{"compound": "GaNi", "space_group": "P6/mmm", "method": "GGA-PBEsol", "energy of formation [eV/atom]": -0.43, "measured": "GaNi (B2, Pm-3m): formation enthalpy -91 kJ/mol"}
{"compound": "ordered Hg0.5Cd0.5P2", "space_group": "C2221", "method": "Meep, on r2SCAN+rVV10 with the gap of HSE06", "wire-grid extinction ratio at 365 nm [dB]": 48.5, "wire-grid transmittance at 365 nm [%]": 59}
{"compound": "IrLa6O12", "space_group": "R-3", "method": "Boltzmann equation in r2SCAN", "remark": "without scattering by spins", "ratio of the best direction's lattice thermal conductivity to the worst's at 300 K by the Boltzmann equation in r2SCAN": 1.26, "lattice thermal conductivity in its worst direction at 300 K by the Boltzmann equation in r2SCAN [W/(m K)]": 3.71, "mean lattice thermal conductivity at 300 K by the Boltzmann equation in r2SCAN [W/(m K)]": 4.03}
{"compound": "strontium metatantalate (SrTa2O6)", "space_group": "P-31m", "method": "r2SCANh", "static permittivity": 16.0, "measured": "SrTa2O6 (phase not stated): static permittivity 110"}
{"compound": "rutile-type zirconium dioxide", "method": "r2SCAN+rVV10", "bulk modulus [GPa]": 217, "measured": "ZrO2 (phase not stated): bulk modulus 212 GPa"}
{"compound": "Al7P7Si2", "space_group": "R3m", "system": "(11-23)-oriented surface", "method": "r²SCAN", "surface energy [J/m2]": 1.17}
{"compound": "zinc-blende BP", "space_group": "F-43m", "method": "r2SCAN+rVV10", "net moment [μB/atom]": 0.00}
{"compound": "CrLi6Mg3O12Si2", "space_group": "P1", "method": "r2SCAN+U", "volume [Å³/atom]": 10.5}
{"compound": "F3O3Sb2", "space_group": "R32", "method": "r2SCAN+rVV10", "plasma frequency along a [eV]": 2.24, "plasma frequency along b [eV]": 2.24, "plasma frequency along c [eV]": 2.51, "highest plasma frequency of any direction [eV]": 2.51}
{"compound": "Cs2MgPbTe4", "space_group": "Fddd", "method": "HSE", "theoretical band gap [eV]": 1.17}
{"compound": "Ag3Au3Ge10P12", "space_group": "R3m", "method": "HSE", "theoretical least direct gap [eV]": 0.91}
{"compound": "magnesium silicon nitride (MgSiN2)", "space_group": "P41212", "method": "r2SCAN+rVV10", "lattice thermal conductivity along a at 300 K by the Boltzmann equation in r2SCAN [W/(m K)]": 32.01, "lattice thermal conductivity along b at 300 K by the Boltzmann equation in r2SCAN [W/(m K)]": 32.01, "lattice thermal conductivity along c at 300 K by the Boltzmann equation in r2SCAN [W/(m K)]": 44.19, "free path beyond which half of the heat is carried at 300 K by the Boltzmann equation in r2SCAN [nm]": 188.8, "mean lattice thermal conductivity with one isotope of each element at 300 K by the Boltzmann equation in r2SCAN [W/(m K)]": 37.32, "share of the heat-carrying phonons' scattering that is by four-phonon collisions at 300 K by the Boltzmann equation in r2SCAN [%]": 2.2, "measured": "MgSiN2 (Pna21): thermal conductivity 21.9 W/(m K) (ceramic), thermal conductivity 23 W/(m K) (polycrystal, 300 K)"}
{"compound": "Ge4Pt", "space_group": "Ccce", "method": "r²SCAN", "spin polarisation of the current, negative for the minority spin [%]": 0.00, "lowest plasma frequency of any direction [eV]": 2.45, "highest plasma frequency of any direction [eV]": 3.08, "resistivity times mean free path [10⁻¹⁶ Ω m²]": 40.0, "resistivity times mean free path, along the best axis [10⁻¹⁶ Ω m²]": 32.4, "resistivity times mean free path, along the worst axis [10⁻¹⁶ Ω m²]": 47.1}
{"compound": "N4Ti3W", "space_group": "Pm-3m", "method": "r²SCAN", "volume [Å³/atom]": 9.6}
{"compound": "Au5CdSi", "space_group": "Cmcm", "method": "r2SCAN, from the Fermi surface", "mean plasma frequency [eV]": 5.15}
{"compound": "Al2Pd2Sr", "space_group": "P4/nmm", "system": "(100)-oriented surface", "method": "r²SCAN", "surface energy [J/m2]": 1.05}